First-principles data

With DFT (PBEsol), we obtain for fluorite-type CoSi2 ([111] axis strained uniaxially by -1%) a volume of 12.4 Å³ per atom. In experiments on unstrained CoSi2 (Fm-3m), the volume is 12.87 Å³/atom (diffraction).

With HSE06 hybrid DFT, we obtain for ordered AlP0.5Sb0.5 (space group P-4m2) (biaxially strained by +2% in the (110) plane) a calculated Eg^dir of 1.168 eV.